rutile TiO2 (P42/mnm) (+2.25% biaxial strain in the (001) plane) was studied in WC, where its energy difference ΔE with respect to the unstrained lattice equals 11.68 meV atom⁻¹ and its mean in-plane normal stress in the tension-positive convention equals 7.758 GPa. SnSi3O8 (C2) was studied in HSE06, where its calculated minimum vertical band gap equals 5.411 eV. SnSi4C2Ge3 (Cm) (-2% uniaxial strain along [001]) was studied in SevenNet-l3i5 (machine-learned potential), where its volume per atom equals 17.5 Å3/atom. Within PET-MAD-S 1.6+D3(BJ) (machine-learned potential), Al2Ga2SbAs3 (Amm2) is found to have an enthalpy of formation of -0.41 eV per atom. Within PET-OMat-S (machine-learned potential), Al4P3As (Amm2) (-2.4% biaxial strain in the (001) plane) is found to have an energy difference ΔE with respect to the unstrained lattice of 9.765 meV atom⁻¹ and a mean in-plane normal stress in the tension-positive convention of -3.089 GPa. monoclinic Ga2O3 was studied in LDA, where its enthalpy of formation equals -2.14 eV per atom. Measurements on it find a formation enthalpy of -256 kcal/mol. Within PBEsol, Al4InSb5 (R3m) is found to have a volume per atom of 30.3 Å3/atom. Al4Se3S (P3m1) was studied in PBE+D3(BJ), where its ρ_calc equals 3.287 g cm⁻³, its average distance from each atom to its closest neighbor equals 2.420 Å, its lattice constant a equals 3.687 Å, its unit-cell parameter c equals 16.18 Å and its ⟨dNN⟩ (Al site, 4-fold coordination) equals 2.456 Å. Al7Cu (C2/m) (at 1.5 GPa) was studied in PBEsol, where its volume per atom equals 15.2 Å3/atom. Within PBE0@PBE, Y2GeSiO7 (Cm) (on the lattice of In2GeSiO7) is found to have a calculated energy band gap of 7.50 eV. Within PBE, B1 ZrC is found to have a K0 of 224 GPa. Experimentally, it has a bulk modulus of 223 GPa (rock salt, single crystal, from measured single-crystal elastic constants). Within r2SCAN, SiGe (Pmna) (-1% biaxial strain in the (001) plane) (remark: without LO-TO splitting) is found to have a highest optical phonon frequency at Γ of 504 cm^-1. In the lab, Si0.5Ge0.5 (diamond-type random alloy, Fd-3m) shows a highest zone-centre phonon of 490 cm⁻¹ (film, 300 K, Raman scattering). TiGe3O8 (Immm) was studied in PBEsol, where its minimum optical phonon frequency ω_min at the Γ point (imaginary modes negative) equals 92.49 cm^-1, its ⟨ε∞⟩ equals 5.232 and its n∞ (orientational average) equals 2.287. Nb (Im-3m) was studied in PBE, where its lattice constant a equals 3.305 Å, its ρ_calc equals 8.547 g cm⁻³ and its average distance from each atom to its closest neighbor equals 2.862 Å. Measurements on it find a = 3.299 Å (bcc) and a density of 8.57 g/cm³ (cubic, 298 K). Within PBEsol, CuCo (P-6m2) is found to have a D(E) averaged from about 0.2 eV below to about 0.2 eV above EF of 1.037 states/eV per atom, a mean Fermi speed of 3.133 10⁵ m/s, an electron spin polarization in an energy window around EF of -66.11 % and a largest atomic spin magnetic moment of 1.580 μ_B. CdPb3Te4 (I4/mmm) was studied in LDA, where its enthalpy of formation equals -0.33 eV per atom. BiNaS2 (R-3m) was studied in PBE0@PBE, where its calculated energy band gap equals 2.72 eV. As measured, BiNaS2 (alloy, Fm-3m) has a band gap of 1.4 eV (nanostructure, optical absorption). Within PBEsol, W2TeO9 (Cmmm) is found to have a ρ_calc of 5.948 g cm⁻³, an average distance from each atom to its closest neighbor of 1.903 Å, a lattice constant a of 7.395 Å, a b of 12.69 Å, a unit-cell parameter c of 3.804 Å and a ⟨dNN⟩ (Te site, 6-fold coordination) of 1.910 Å. RuSe2 (P-3m1) was studied in PBE+D3(BJ), where its K0 equals 69 GPa. beta-InSe (P63/mmc) was studied in PET-OMat-S+D3(BJ) (machine-learned potential), where its elastic constant C44 equals 9.31 GPa and its Poisson's ratio from the Hill-averaged bulk and shear moduli equals 0.281. ZrN (Fm-3m) (on the lattice of NbN) was studied in PBEsol, where its D(E) averaged from about 0.2 eV below to about 0.2 eV above EF equals 0.285 states/eV per atom. Al3CuNi2 (P4mm) (+0.8% uniaxial strain along [001]) was studied in PBE, where its D(E) averaged from about 0.2 eV below to about 0.2 eV above EF equals 0.352 states/eV per atom. CoFeB2 (Pmn21) was studied in LDA, where its D(E) averaged from about 0.2 eV below to about 0.2 eV above EF equals 0.655 states/eV per atom, its electron spin polarization in an energy window around EF equals -68.56 % and its largest atomic spin magnetic moment equals 1.024 μ_B. hcp Ag (P63/mmc) (+1.5% biaxial strain in the (0001) plane) was studied in LDA, where its D(E) averaged from about 0.2 eV below to about 0.2 eV above EF equals 0.297 states/eV per atom and its mean Fermi speed equals 13.04 10⁵ m/s.